PBE gives monoclinic ZnZrN₂ in P2₁/c a theoretical minimum direct energy gap of 2.10 eV.

r2SCAN+rVV10 predicts that orthorhombic Cs₂Ag₂SnTe₄ in Ibam has an average volume per atom of 36.4 Å³ per atom.

r2SCAN gives CsNdTa2O7 in P4/mmm an E_form of -3.18 eV/atom.

r2SCAN predicts that Mn3Co2RuAs3 in Amm2 has a max. atomic moment of 3.75 μ_B, a magnetization of 1.19 T, a spin polarization ratio at the Fermi energy (absolute value) of 13 % and an E(lowest non-FM order) − E(FM) of 8 meV per magnetic atom.

As measured, KF (Fm-3m) has an electronic permittivity of 1.83. r2SCAN predicts that KF in Pm-3m has an ε∞ (r2SCAN) of 2.11.

r2SCAN gives triclinic Na₃B₅O₉ in P1 an average volume per atom of 10.3 Å³ per atom.

r2SCAN gives tetragonal potassium ditungstate (K₂W₂O₇) in I4/mmm a ρ of 5.89 g/cm3, an energy relative to competing phases of 110 meV atom⁻¹ and an E_coh of 5.70 eV/atom.

r2SCAN+rVV10 predicts that trigonal potassium lanthanum sulfide (KLaS₂) in P3̄m1 has a magnetic moment per atom of 0.00 μB/atom.

the RPA on formation and cohesion (on PBEsol's orbitals) gives cubic TiNi₂Zn in Fm3̄m (remark: from hcp Ti) an E_f (RPA) of -0.41 eV/atom.

As measured, ScIr3B4 (P63/m) has a volume of 10.69 Å³/atom (diffraction). r2SCAN predicts that hexagonal ScIr₃B₄ in P6₃/m has an average volume per atom of 10.8 Å³ per atom.

PBE predicts that orthorhombic nickel selenite (NiSeO₃) in Pnma has a magnetic moment per atom of 0.00 μB/atom.

r2SCAN gives CsIF8 in I4mm an average volume per atom of 17.2 Å³ per atom.

PBEsol gives orthorhombic SrCu₂GeSe₄ in Ama2 (compare: mixture) a V0 (PBEsol) of 23.09 Å³ per atom and a PBEsol formation enthalpy ΔHf at 0 K of -0.691 eV/atom.

PBE predicts that hexagonal V₅C₄P in P6₃/mmc (spin-unpolarized) has an E_form of -0.53 eV/atom.

r2SCAN predicts that orthorhombic NiGa₃ in Cmcm has an E_form of -0.19 eV/atom.

r2SCAN predicts that tetragonal Na₂LiCuS₂ in P4/nmm has an E_form of -1.08 eV/atom.

When CaMgSiO4 (Pnma) is measured, the volume is 12.20 Å³/atom (diffraction). r2SCAN gives triclinic calcium magnesium orthosilicate (CaMgSiO₄) in P1̄ an average volume per atom of 12.5 Å³ per atom.

HSE06 gives tetragonal NaAgSe in P4/nmm a theoretical electronic band gap of 0.94 eV.

r2SCAN predicts that orthorhombic TbAuGe₂ in Immm has an average volume per atom of 20.5 Å³ per atom.

r2SCAN gives rhombohedral Tl₇Sb₆S₁₃ in R3̄ an average volume per atom of 26.6 Å³ per atom.

the RPA on formation and cohesion (on PBEsol's orbitals) gives monoclinic NaLi₅B₂N₄ in P2/m a RPA cohesive energy of 4.06 eV/atom and an E_f (RPA) of -0.84 eV/atom.

r2SCAN+rVV10 gives zincblende aluminium phosphide an average volume per atom of 20.5 Å³ per atom.

r2SCAN predicts that tetragonal SrPtGe₂As in I4mm has a ρ of 8.01 g/cm3, an energy relative to competing phases of 45 meV atom⁻¹, an E_coh of 4.32 eV/atom and an electronic DOS g(EF) of 0.20 per eV per atom.

r2SCAN gives AcBeSi in P63/mmc an average volume per atom of 22.4 Å³ per atom.